First-principles data

MnRe3Ga4Si4 [I4mm], +1.5% uniaxial strain along [110] | PET-MAD-S 1.6 (machine-learned potential) | volume: 13.4 Å^3/atom
In4GaN2Sb3 [R3m] | r2SCAN | volume: 25.2 Å^3/atom
RbSnAs [R3m] | PBEsol+D3(BJ) | volume: 31.2 Å^3/atom
BaAuO2 [C2/m] | B1WC | volume: 17.4 Å^3/atom
Z-phase NbCrN | r2SCAN | volume: 11.1 Å^3/atom [experiment: volume = 11.36 Å³/atom (diffraction)]
boron monoselenide [R-3m], ε_biax = -1% in the (0001) plane | rev-vdW-DF2 | volume: 16.0 Å^3/atom
ordered Hg0.75Zn0.25S [I-42m] | Stillinger-Weber (force field) | volume: 23.7 Å^3/atom
ZnSnP2 [P-4m2], -2% biaxial strain in the (001) plane | MACE-MPA-0 (machine-learned potential) | volume: 22.9 Å^3/atom